DFT results

We ran r2SCAN on triclinic InRhVO6 [P-1, No. 2] and found that its calculated band-gap energy is 0.31 eV.
We ran r2SCAN on rhombohedral TlBiTe2 [R-3m, No. 166] and found that its V/N is 35.7 Å³ per atom.
We ran r2SCAN+U on hexagonal CuGaO2 [P-6m2, No. 187] and found that its V/N is 10.4 Å³ per atom. When CuGaO2 (R-3m) is measured, the volume is 11.32 Å³/atom (diffraction).
We ran r2SCAN on Na2Ni3Mn2Sn2O10 [P-1] and found that its B_0 is 136 GPa.
When tetragonal RuOs2O6 [P42/mnm, No. 136] (double counting: following, bands: r2scan, kelvin: 600) is calculated with r2SCAN+DMFT at 600 K, the proportion of states on the magnetic ions at the poorer edge of the DMFT band gap, defined as 0 if the gap is absent or set by a broad band is 0.00 % and the quasiparticle renormalization factor Z (DMFT) is 0.96.
When orthorhombic Mn3Co6Ge2P [Immm, No. 71] is calculated with r2SCAN, the mass density is 8.53 g/cm3, the decomposition energy (negative if stable) is 32 meV per atom, the energy of cohesion is 4.41 eV/atom and the density of states at the Fermi level is 0.25 per eV per atom.
We ran r2SCAN+rVV10 on PdTe4 [P4/mmm] and found that its formation enthalpy is 0.05 eV/atom.
When Zn3TiO5 [Pca21] is calculated with r2SCAN, the mass density is 5.62 g/cm3, the decomposition energy (negative if stable) is 53 meV per atom and the energy of cohesion is 4.74 eV/atom.
We ran HSE06 on trigonal LiTiSCl3 [P-31m, No. 162] and found that its calculated band-gap energy is 1.08 eV.
We ran r2SCAN on Co3Pt [Pmm2] and found that its B_0 is 227 GPa.
We ran r2SCAN on the (101) face of orthorhombic Mn4SiB2 [Cmmm, No. 65] and found that its surface energy is 1.85 J/m^2.
When the (111) face of cubic Pd3TiS4 [Pm-3n, No. 223] is calculated with PBEsol (remark: perhaps lowered by a distortion), the surface energy is 0.16 J/m^2.